As measured, HfO2 (P21/c) has a smallest direct gap of 5.61 eV (monoclinic, powder, 300 K, diffuse reflectance). At the G₀W₀@r²SCAN level, m-HfO2 (start: r²SCAN) shows a minimum direct gap from r²SCAN-based G₀W₀ of 6.31 eV and a r2SCAN-based G0W0 direct–fundamental gap difference of 0.07 eV.
At the G₀W₀@r²SCAN level, ZrAg2Te3 (C2/m, monoclinic) (start: r²SCAN) shows a minimum direct gap from r²SCAN-based G₀W₀ of 1.04 eV and a r2SCAN-based G0W0 direct–fundamental gap difference of 0.13 eV.
At the G₀W₀@r²SCAN level, Y2Sr3Ge3O12 garnet (start: r²SCAN) shows a minimum direct gap from r²SCAN-based G₀W₀ of 5.93 eV and a r2SCAN-based G0W0 direct–fundamental gap difference of 0.00 eV.
At the G₀W₀@r²SCAN level, NaGe2N3 (Cmc21) (start: r²SCAN) shows a minimum direct gap from r²SCAN-based G₀W₀ of 4.55 eV and a r2SCAN-based G0W0 direct–fundamental gap difference of 0.16 eV.
In experiments on GeO2 (P42/mnm), the band gap is 4.68 eV (rutile, 10 K, optical absorption). According to G₀W₀@r²SCAN, argutite (GeO2) (start: r²SCAN) has a minimum direct gap from r²SCAN-based G₀W₀ of 4.40 eV and a r2SCAN-based G0W0 direct–fundamental gap difference of 0.00 eV.
At the G₀W₀@r²SCAN level, AlInLi2Te4 (I-4, tetragonal) (start: r²SCAN) shows a minimum direct gap from r²SCAN-based G₀W₀ of 3.36 eV and a r2SCAN-based G0W0 direct–fundamental gap difference of 0.30 eV.
According to G₀W₀@r²SCAN, Sr3In2O6 (I4/mmm) (start: r²SCAN) has a minimum direct gap from r²SCAN-based G₀W₀ of 3.65 eV and a r2SCAN-based G0W0 direct–fundamental gap difference of 0.90 eV.
At the G₀W₀@r²SCAN level, GaMgAgSe3 (Cm, monoclinic) (start: r²SCAN) shows a minimum direct gap from r²SCAN-based G₀W₀ of 1.65 eV and a r2SCAN-based G0W0 direct–fundamental gap difference of 0.06 eV.
At the G₀W₀@r²SCAN level, InSiTe3 (P-31m, trigonal) (start: r²SCAN) shows a minimum direct gap from r²SCAN-based G₀W₀ of 1.34 eV and a r2SCAN-based G0W0 direct–fundamental gap difference of 0.27 eV.
At the G₀W₀@r²SCAN level, KBS2 (R-3c) (start: r²SCAN) shows a minimum direct gap from r²SCAN-based G₀W₀ of 4.97 eV and a r2SCAN-based G0W0 direct–fundamental gap difference of 0.00 eV.
At the G₀W₀@r²SCAN level, Ga4Ba5Se10 (Fmm2, orthorhombic) (start: r²SCAN) shows a minimum direct gap from r²SCAN-based G₀W₀ of 3.39 eV and a r2SCAN-based G0W0 direct–fundamental gap difference of 0.00 eV.
At the G₀W₀@r²SCAN level, wolframite TaInO4 (start: r²SCAN) shows a minimum direct gap from r²SCAN-based G₀W₀ of 5.95 eV and a r2SCAN-based G0W0 direct–fundamental gap difference of 0.21 eV.
Experiment gives InSe (P63/mmc) a band gap of 1.34 eV (as the energy of the lowest free exciton, at 17 K, by optical absorption, on a single crystal). At the G₀W₀@r²SCAN level, beta-InSe (start: r²SCAN) shows a minimum direct gap from r²SCAN-based G₀W₀ of 1.46 eV and a r2SCAN-based G0W0 direct–fundamental gap difference of 0.00 eV.
At the G₀W₀@r²SCAN level, CuYTe2 (P2/m, monoclinic) (start: r²SCAN) shows a minimum direct gap from r²SCAN-based G₀W₀ of 1.40 eV.
At the G₀W₀@r²SCAN level, Ba3Ho2O6 (I4/mmm) (remark: 4f levels left out) shows a minimum direct gap from r²SCAN-based G₀W₀ of 4.41 eV and a r2SCAN-based G0W0 direct–fundamental gap difference of 0.00 eV.
Measurements on InLiTe2 (I-42d) find a band gap of 1.5 eV (tetragonal, direct). According to G₀W₀@r²SCAN, chalcopyrite InLiTe2 (start: r²SCAN) has a minimum direct gap from r²SCAN-based G₀W₀ of 2.72 eV and a r2SCAN-based G0W0 direct–fundamental gap difference of 0.00 eV.
At the G₀W₀@r²SCAN level, Zn2LaPN4 (I-42m, tetragonal) (start: r²SCAN) shows a minimum direct gap from r²SCAN-based G₀W₀ of 4.15 eV and a r2SCAN-based G0W0 direct–fundamental gap difference of 0.63 eV.
At the G₀W₀@r²SCAN level, SmNaF4 (P1, triclinic) (remark: 4f levels left out) shows a minimum direct gap from r²SCAN-based G₀W₀ of 11.83 eV and a r2SCAN-based G0W0 direct–fundamental gap difference of 0.04 eV.
According to G₀W₀@r²SCAN, Mg2SrAs2 (P-3m1, trigonal) (start: r²SCAN) has a minimum direct gap from r²SCAN-based G₀W₀ of 2.76 eV and a r2SCAN-based G0W0 direct–fundamental gap difference of 0.35 eV.
At the G₀W₀@r²SCAN level, ZnBeSi2N4 (I-4) (start: r²SCAN) shows a minimum direct gap from r²SCAN-based G₀W₀ of 5.66 eV and a r2SCAN-based G0W0 direct–fundamental gap difference of 0.19 eV.
At the G₀W₀@r²SCAN level, wolframite-type ScTaO4 (P2/c) (start: r²SCAN) shows a minimum direct gap from r²SCAN-based G₀W₀ of 6.32 eV and a r2SCAN-based G0W0 direct–fundamental gap difference of 0.00 eV.
At the G₀W₀@r²SCAN level, Mg3Ta2O8 (R-3m) (start: r²SCAN) shows a minimum direct gap from r²SCAN-based G₀W₀ of 6.98 eV and a r2SCAN-based G0W0 direct–fundamental gap difference of 0.08 eV.
In experiments on CdLi2GeS4 (Pmn21), the band gap is 3.05 eV (powder, diffuse reflectance). At the G₀W₀@r²SCAN level, wurtzite-stannite CdLi2GeS4 (start: r²SCAN) shows a minimum direct gap from r²SCAN-based G₀W₀ of 4.24 eV and a r2SCAN-based G0W0 direct–fundamental gap difference of 0.00 eV.
According to G₀W₀@r²SCAN, LiBC (P63/mmc) (start: r²SCAN) has a minimum direct gap from r²SCAN-based G₀W₀ of 2.05 eV and a r2SCAN-based G0W0 direct–fundamental gap difference of 0.34 eV.